According to MS2, VW (Cmmm, No. 65) (-4.5% biaxial strain in the (001) plane) has a DOS near E_F (about ±0.2 eV) of 0.785 states/eV per atom and an average Fermi velocity of 5.563 10⁵ m/s.

At the GFN1-xTB (tight binding) level, Si₃CGe₂ (P3m1, No. 156) shows a DOS near E_F (about ±0.2 eV) of 0.072 states/eV per atom.

According to rev-vdW-DF2, Ge₂InGaTe₅ (P3m1, No. 156) (+0.75% biaxial strain in the (0001) plane) (remark: doubtful) has a DOS near E_F (about ±0.2 eV) of 0.332 states/eV per atom.

At the PBE+D4 level, In₅Te₃S₂ (I4/mmm, No. 139) (-3% uniaxial strain along [100]) shows a DOS near E_F (about ±0.2 eV) of 0.386 states/eV per atom.

At the DFT (PBE) level, ZrTiS₄ (I4̄m2, No. 119) (remark: doubtful) shows a DOS near E_F (about ±0.2 eV) of 0.090 states/eV per atom.

According to DFT-LDA, LaYCu₂Sb₄ (P4mm, No. 99) has a DOS near E_F (about ±0.2 eV) of 0.298 states/eV per atom.

At the vdW-DF2 level, Ag₂NiSn (P4/nmm, No. 129) shows a DOS near E_F (about ±0.2 eV) of 0.450 states/eV per atom.

According to r2SCAN meta-GGA, ThCu₂Pb₂ (P4/nmm, No. 129) has a DOS near E_F (about ±0.2 eV) of 0.310 states/eV per atom.

According to WC, CrTiCN (R3m) (+1% biaxial strain in the (0001) plane) (remark: not the ground state) has a DOS near E_F (about ±0.2 eV) of 0.692 states/eV per atom, an average Fermi velocity of 2.626 10⁵ m/s, a spin polarization around the Fermi energy of 42.76 % and a largest on-site spin moment of 1.696 Bohr magnetons.

According to DFT (PBEsol), AuCu3-type YIn₃ has a DOS near E_F (about ±0.2 eV) of 0.465 states/eV per atom, a modulus of rigidity (Hill average) of 30.44 GPa, a Young's modulus (Voigt–Reuss–Hill average) of 78.80 GPa, an elastic stiffness c11 of 102.0 GPa, an elastic stiffness c12 of 44.76 GPa and an elastic stiffness c44 of 31.74 GPa.

According to PBE+SOC, ScTaCd₂As₂ (F222, No. 22) (on the lattice of ScTaGa2As2) has a DOS near E_F (about ±0.2 eV) of 0.709 states/eV per atom.

According to BLYP, TiMoRu₃Co₃ (P4mm, No. 99) has a DOS near E_F (about ±0.2 eV) of 1.154 states/eV per atom.

According to DFT (PBEsol), NbCoCu (Imma, No. 74) (+0.8% biaxial strain in the (001) plane) has a DOS near E_F (about ±0.2 eV) of 1.282 states/eV per atom, a spin polarization around the Fermi energy of 6.01 %, a largest on-site spin moment of 0.254 Bohr magnetons, a strain energy E_s of 1.511 meV/atom and an average in-plane normal stress (+ tensile, − compressive) of 2.398 GPa.

At the LAK level, Co₄TiGe (P6̄m2, No. 187) shows a DOS near E_F (about ±0.2 eV) of 0.780 states/eV per atom.

At the DFT (PBEsol) level, Ru (ruthenium metal) (at 4 GPa) shows a DOS near E_F (about ±0.2 eV) of 0.778 states/eV per atom, an average Fermi velocity of 6.686 10⁵ m/s and a melting point of 2827 K. In experiments on Ru (cph, P63/mmc) at ambient pressure, the melting point is 2310 °C.

At the rev-vdW-DF2 level, ZrSSe (P6₃mc, No. 186) (remark: doubtful) shows a DOS near E_F (about ±0.2 eV) of 0.143 states/eV per atom.

At the LDA (VWN) level, RhAl2Ni (P3m1) shows a DOS near E_F (about ±0.2 eV) of 0.641 states/eV per atom and an average Fermi velocity of 3.798 10⁵ m/s.

According to rev-vdW-DF2, GeSn₄C₅ (R3m, No. 160) has a DOS near E_F (about ±0.2 eV) of 0.198 states/eV per atom.

At the rev-vdW-DF2 level, HfOTe (P3m1, No. 156) shows a DOS near E_F (about ±0.2 eV) of 0.313 states/eV per atom and an average Fermi velocity of 3.151 10⁵ m/s.

At the TPSS level, BiRuO₃ (R3c, No. 161) shows a DOS near E_F (about ±0.2 eV) of 0.635 states/eV per atom.

According to LAK, MnSn2 (I4/mcm) (-0.75% biaxial strain in the (100) plane) has a DOS near E_F (about ±0.2 eV) of 0.435 states/eV per atom, a spin polarization around the Fermi energy of -19.11 % and a largest on-site spin moment of 3.004 Bohr magnetons. As measured, unstrained MnSn2 (tetragonal, I4/mcm) has an ordered moment of 2.3 μB (for Mn, neutron diffraction).

According to rSCAN, Si2Bi2O (I4/mmm) (on the lattice of Si2Sb2O) has a DOS near E_F (about ±0.2 eV) of 0.290 states/eV per atom.

According to LDA+SOC, α-NiS (P63/mmc) has a DOS near E_F (about ±0.2 eV) of 0.665 states/eV per atom and an average Fermi velocity of 3.400 10⁵ m/s.

At the PBE+D3(BJ) level, VMo₂S₃Se₃ (P3m1, No. 156) shows a DOS near E_F (about ±0.2 eV) of 0.201 states/eV per atom, a spin polarization around the Fermi energy of -40.61 % and a largest on-site spin moment of 0.673 Bohr magnetons.

At the DFT (PBE) level, YFeCu (Imma, No. 74) shows a DOS near E_F (about ±0.2 eV) of 1.162 states/eV per atom, a spin polarization around the Fermi energy of -51.61 % and a largest on-site spin moment of 1.781 Bohr magnetons.

According to LDA (VWN), ZnGeN₂ (zinc germanium nitride) (P6̄m2, No. 187) (at 12 GPa) has a DOS near E_F (about ±0.2 eV) of 0.286 states/eV per atom and an average Fermi velocity of 4.079 10⁵ m/s.

At the DFT-LDA level, Pb₂CoZnSe₄ (P4/mmm, No. 123) shows a DOS near E_F (about ±0.2 eV) of 0.615 states/eV per atom and a spin polarization around the Fermi energy of -72.73 %.

According to DFT (PBEsol), FeB-type YNi has a DOS near E_F (about ±0.2 eV) of 0.759 states/eV per atom.

At the vdW-DF level, CdI2-type ferrous iodide shows a DOS near E_F (about ±0.2 eV) of 1.291 states/eV per atom, an average Fermi velocity of 0.836 10⁵ m/s, a spin polarization around the Fermi energy of -100 % and a largest on-site spin moment of 3.533 Bohr magnetons. Measurements on it find an ordered moment of 3.7 μB (for Fe).

According to DFT (PBE), MgPdF₄ (Cmmm, No. 65) has a DOS near E_F (about ±0.2 eV) of 0.910 states/eV per atom.

At the r2SCAN meta-GGA level, TaSi (P6₃/mmc, No. 194) shows a DOS near E_F (about ±0.2 eV) of 0.779 states/eV per atom.

At the DFT (PBEsol) level, Sn₃SiGe₂ (Imm2, No. 44) (remark: doubtful) shows a DOS near E_F (about ±0.2 eV) of 0.088 states/eV per atom.